At the r2SCAN level, NbRuPtIr (P4mm) shows a V/N of 15.2 Å^3/atom.
In the lab, unstrained ZrRu (Pm-3m) shows a volume of 17.16 Å³/atom (diffraction). According to r2SCAN, CsCl-type ZrRu (biaxially strained by +1.5% in the (001) plane) has a V/N of 17.7 Å^3/atom.
According to SevenNet-0 (machine-learned potential), VZrC$_{2}$ (R$\bar{3}$m) has a V/N of 11.0 Å^3/atom.
When CdTe (F-43m) is measured, the volume is 34.01 Å³/atom (diffraction). According to PBE, zinc blende CdTe has a V/N of 35.9 Å^3/atom.